Simulation summary

We ran SevenNet-l3i5 (machine-learned potential) on SrCaSn2O6 (space group Imm2) and found that its volume is 13.4 Å³/atom.
When In5P2As3 (space group No. 44) is calculated with PET-MAD-S 1.6 (machine-learned potential) (remark: without LO-TO splitting), the highest zone-center phonon frequency is 314 cm-1.
When CuGaS2 (I-42d) is measured, the band gap is 2.43 eV (chalcopyrite, direct). We ran revPBE+D3(BJ) on chalcopyrite CuGaS2 (starting from the I-42d structure) and found that its calculated smallest direct gap is 0.942 eV.
We ran PBE on SnGeSi2O8 (space group No. 1) (ε_biax = -3% in the (001) plane) and found that its volume is 16.4 Å³/atom.
We ran PET-OMat-S (machine-learned potential) on PdNi2 (space group No. 71) and found that its volume is 12.4 Å³/atom.
When La2RuAlO6 (space group No. 225) is calculated with PW91, the density of states within about 0.2 eV of the Fermi level is 0.367 states/eV per atom, the spin polarisation near the Fermi level is -54.16 % and the largest spin moment on one atom is 0.580 μB.
When MgHgI4 (space group No. 115) is calculated with RPBE+D3 (remark: without LO-TO splitting), the highest zone-center phonon frequency is 297 cm-1.
We ran rev-vdW-DF2 on NbReS2Se2 (space group No. 187) (uniaxial strain ε = +2% along [1-100]) and found that its calculated band gap is 0.00 eV.
When AlSb (F-43m) is measured, the band gap is 1.58 eV (sphalerite, 300 K, indirect). We ran r2SCAN on AlSb and found that its calculated band gap is 1.53 eV.
We ran LDA on Al4As3Sb (space group No. 160) (P = 8 GPa) and found that its mean electron effective mass is 0.32 m_e.
When rhombohedral BaTiO3 (ε_biax = +1.6% in the (10-10) plane) is calculated with PBEsol (remark: doubtful), the hole mass (harmonic mean over directions) is 1.487 m_e.
When Na6ZnSb2 (space group No. 12) is calculated with LDA, the density of states within about 0.2 eV of the Fermi level is 0.245 states/eV per atom.
In experiments on unstrained HfSiO4 (I41/amd), the volume is 10.73 Å³/atom (diffraction). When HfSiO4 (space group No. 216) (ε_biax = -1% in the (001) plane) is calculated with SevenNet-l3i5 (machine-learned potential), the volume is 23.3 Å³/atom.
We ran PET-OMat-S+D3(BJ) (machine-learned potential) on Cs2MnS2 (space group Ibam) (+1% uniaxial strain along [001]) and found that its energy relative to the unstrained cell is 0.405 meV/atom and its uniaxial stress, positive in tension is 0.399 GPa.
We ran PBE on bcc Co (remark: doubtful: the cell is unstable against strain in DFT) and found that its elastic constant C11 is 194.5 GPa, its elastic constant C12 is 218.8 GPa and its elastic constant C44 is 140.3 GPa.
We ran rev-vdW-DF2 on LuGe2 (space group No. 65) (remark: doubtful: the cell isn't fully relaxed) and found that its density of states within about 0.2 eV of the Fermi level is 0.368 states/eV per atom.
When Hf2Ti2VSi3 (space group No. 6) (+1.5% biaxial strain parallel to (010), zero out-of-plane strain) is calculated with PBE, the calculated band gap is 0.00 eV.
We ran r2SCAN on TiMoN2 (space group No. 164) (remark: doubtful) and found that its mean Fermi velocity is 3.428 10⁵ m/s.
We ran MACE-MPA-0 (machine-learned potential) on PdCo4Si10 (space group I4/mmm) (remark: without LO-TO splitting) and found that its highest zone-center phonon frequency is 365 cm-1.
When MnNi4Zn3O8 (space group No. 12) is calculated with r2SCAN, the largest spin moment on one atom is 4.500 μB.
When ScBiFe2O6 (space group R3) is calculated with PET-OMat-S (machine-learned potential), the volume is 12.1 Å³/atom.
We ran PBEsol on HfWO4 (space group P4/mmm) and found that its volume is 10.2 Å³/atom.
Experimentally, AuBr (P42/ncm) has a formation enthalpy of -14 kJ/mol (powder, 298.15 K, evaluated thermochemical table). We ran PBE+D3(BJ) on P-AuBr and found that its formation energy is -0.17 eV/atom.
As measured, unstrained BAs (zinc blende, F-43m) has a highest zone-centre phonon of 697.7 cm⁻¹ (single crystal, Raman spectroscopy). When BAs (space group No. 194) (ε_biax = +1% in the (0001) plane) is calculated with LDA (remark: without LO-TO splitting), the highest zone-center phonon frequency is 815 cm-1.
We ran AM05 on fct FePt (remark: doubtful: it includes the strain energy of another functional's geometry) and found that its energy relative to the CsCl type structure is -195.3 meV/atom.
Measurements on unstrained Cu2PbO2 (C2/c) find a volume of 15.08 Å³/atom (diffraction). We ran LDA on Cu2PbO2 (space group No. 15) (ε_biax = -2.25% in the (010) plane) and found that its volume is 13.9 Å³/atom.
Experimentally, TaPbSe2 (P-6m2) at ambient pressure has a = 3.44, c = 9.35 Å (diffraction). We ran PBEsol on TaPbSe2 (space group No. 187) (P = 1 GPa) and found that its lattice constant a is 3.406 Å, its lattice constant c is 9.322 Å, its density is 9.685 g/cm³, its mean distance to the nearest neighbour is 2.681 Å, its shortest distance from Pb to its first shell of neighbours is 2.999 Å and its longest distance from Pb to its first shell of neighbours is 2.999 Å.
When a sheet of Pb2SSe is calculated with AM05 (remark: doubtful), the ionization energy is 4.43 eV.
When SrLiSn (space group P63/mmc) is calculated with MACE-MPA-0 (machine-learned potential), the volume is 29.0 Å³/atom.
We ran PET-MAD-S 1.6 (machine-learned potential) on LiAgF2 (space group Cm) (-2.4% uniaxial strain along [100]) and found that its energy relative to the unstrained cell is 1.174 meV/atom and its uniaxial stress, positive in tension is -1.301 GPa.
We ran MACE-MPA-0 (machine-learned potential) on FeLa2BiO6 (space group No. 148) and found that its volume is 14.9 Å³/atom.
When beta-AgBiSe2 is calculated with r2SCAN, the lowest optical phonon at the zone centre (negative if imaginary) is 60.56 cm⁻¹.